Task: estimate the SCAN+rVV10 result for AlLaNiPt (space group R3m, No. 160).
Answer: formation energy -0.98 eV/atom

Task: estimate the r²SCAN result for ordered Al0.8Ga0.2N (space group R-3m, No. 166).
Answer: calculated band gap 3.98 eV

Task: estimate the r²SCAN result for La4O (space group Pm-3m, No. 221).
Answer: density of states within about 0.4 eV of the Fermi level 1.077 states/eV per atom

Task: estimate the HSE06 result for Al4As2InP3 (space group I-4m2, No. 119).
Answer: formation energy -0.61 eV/atom

Q: What does SevenNet-0 (machine-learned potential) give for AuCa4Cu (space group I422, No. 97) ((001) biaxial strain, ε∥ = +2%, ε⊥ = 0) (remark: without LO-TO splitting)?
A: The highest zone-center phonon is 151 cm-1.

Q: What does HSE06 give for BCuMgRh2 (space group P4/mmm, No. 123) (remark: doubtful)?
A: The density of states within about 0.2 eV of the Fermi level is 0.054 states/eV per atom.

Task: estimate the PBEsol result for Li2O4PTl (space group I-42m, No. 121) (uniaxial strain ε = -1.5% along [100]).
Answer: energy relative to the unstrained cell 0.501 meV/atom and uniaxial stress, positive in tension -0.766 GPa

Q: What does RPA@PBEsol give for AgAuTi (space group I4mm, No. 107) (remark: doubtful: it includes the strain energy of another functional's geometry)?
A: The formation energy is -0.24 eV/atom.

Task: estimate the PBEsol result for GeO8Si2Sn (space group Cmmm, No. 65).
Answer: electron effective mass 0.30 m_e

Q: What does r²SCAN give for Li3AgSr4As4 (space group I-42m) (remark: doubtful)?
A: The hole mass (harmonic mean over directions) is 0.289 m_e.

Task: estimate the PET-OMat-S (machine-learned potential) result for Cl6MnNa2Sn (space group R3, No. 146).
Answer: lowest optical phonon at the zone centre (negative if imaginary) 69.58 cm⁻¹

Q: What does PET-OMat-S (machine-learned potential) give for CoSc (space group Pm-3m, No. 221)?
A: The formation energy is -0.36 eV/atom.

Task: estimate the PBEsol result for Mg2Ni (space group I4/mcm, No. 140).
Answer: formation energy -0.14 eV/atom
Experimentally, Mg2Ni (P6222) has a formation enthalpy of -51.9 kJ/mol.

Task: estimate the DD-r²SCANH result for BBiS4Sr (space group C2/m, No. 12) ((100) biaxial strain, ε = -2.4%).
Answer: calculated band gap 2.77 eV

Q: What does PBEsol give for CdMgSTe (space group Pmm2, No. 25) ((100) biaxial strain, ε∥ = -2.25%, ε⊥ = 0) (remark: doubtful)?
A: The mean electronic relative permittivity is 6.246 and the long-wavelength refractive index (mean over directions) is 2.499.

Task: estimate the PBEsol result for NiRhTi2 (space group P4/mmm, No. 123).
Answer: density of states within about 0.2 eV of the Fermi level 1.183 states/eV per atom, mean Fermi velocity 2.732 10⁵ m/s, shear modulus (Hill average) 50.03 GPa, Young's modulus (Hill average) 138.2 GPa, elastic constant C11 250.6 GPa and elastic constant C12 157.7 GPa

Task: estimate the PET-OMat-S (machine-learned potential) result for MoN5Ta2W2 (space group P3m1, No. 156) (uniaxial strain ε = +1.6% along [0001]).
Answer: energy relative to the unstrained cell 3.651 meV/atom and uniaxial stress, positive in tension 6.597 GPa

Q: What does PBEsol give for Ga3MgZn2 (space group Cmmm, No. 65)?
A: The lowest optical phonon at the zone centre (negative if imaginary) is 69.99 cm⁻¹.

Q: What does PBEsol give for Sc2Te (space group I4/mmm, No. 139)?
A: The density of states within about 0.2 eV of the Fermi level is 0.931 states/eV per atom, the shear modulus (Hill average) is 36.88 GPa, the Young's modulus (Hill average) is 95.63 GPa, the elastic constant C11 is 112.0 GPa, the elastic constant C12 is 63.30 GPa and the elastic constant C13 is 53.33 GPa.

Q: What does MACE-MPA-0 (machine-learned potential) give for CaLaPt2Zn2 (space group P-3m1, No. 164) (fixed SrLaPt2Zn2 cell) (remark: without LO-TO splitting)?
A: The highest zone-center phonon is 172 cm-1.

Task: estimate the PBEsol result for AuCaO2 (space group C2/m, No. 12).
Answer: hole mass (harmonic mean over directions) 0.587 m_e, shear modulus (Hill average) 39.67 GPa, Young's modulus (Hill average) 105.6 GPa, Poisson's ratio (Hill average) 0.331 and longitudinal speed of sound in a polycrystal 4.407 km/s

Q: What does r²SCAN-L give for Pt4Al3Sn5 (space group P-43m)?
A: The calculated band gap is 0.00 eV.

Task: estimate the MACE-MPA-0 (machine-learned potential) result for Ba3OTe2 (space group P-3m1, No. 164).
Answer: volume 35.7 Å³/atom

Task: estimate the PET-OMat-S (machine-learned potential) result for Na2LiGaI4 (space group I4/mmm).
Answer: volume 33.8 Å³/atom

Task: estimate the PBEsol result for Mg2O7SrZr2 (space group Imm2, No. 44).
Answer: hole mass (harmonic mean over directions) 1.634 m_e, shear modulus (Hill average) 71.96 GPa, Young's modulus (Hill average) 185.6 GPa, Poisson's ratio (Hill average) 0.289 and longitudinal speed of sound in a polycrystal 7.153 km/s

Task: estimate the Tersoff (force field) result for 15R-silicon carbide (uniaxial strain ε = -0.8% along [11-20]).
Answer: volume 10.3 Å³/atom
Measurements on unstrained SiC (P3m1) find a volume of 10.34 Å³/atom (diffraction).

Q: What does LDA+U give for O6Sn2Zr (space group P-31m, No. 162)?
A: The hole mass (harmonic mean over directions) is 1.175 m_e, the shear modulus (Hill average) is 92.87 GPa, the Young's modulus (Hill average) is 240.4 GPa, the elastic constant C11 is 340.9 GPa and the elastic constant C12 is 162.4 GPa.

Q: What does HSE06 give for In2S3Se3Y2 (space group P1, No. 1) (remark: doubtful: it includes the strain energy of another functional's geometry)?
A: The energy of mixing from YInSe3 and YInS3 in the R3c structure is 3.170 meV/atom.

Q: What does PET-OMAD-S+D3(BJ) (machine-learned potential) give for Al3As2P (space group P63mc, No. 186) (uniaxial strain ε = -2% along [1-100])?
A: The volume is 21.3 Å³/atom.

Q: What does PBEsol give for Cd3ZnSe3Te (space group Cm) (-1.5% uniaxial strain along [100]) (remark: without LO-TO splitting)?
A: The highest zone-center phonon is 201 cm-1.

Q: What does MACE-MPA-0 (machine-learned potential) give for chalcopyrite magnesium germanium phosphide (sheared by +2.25% between the [100] and [001] axes)?
A: The lowest optical phonon at the zone centre (negative if imaginary) is 104.8 cm⁻¹.

Q: What does r²SCAN give for LaMn2Si2 (space group I4/mmm, No. 139) (remark: doubtful)?
A: The lowest optical phonon at the zone centre (negative if imaginary) is 151.1 cm⁻¹.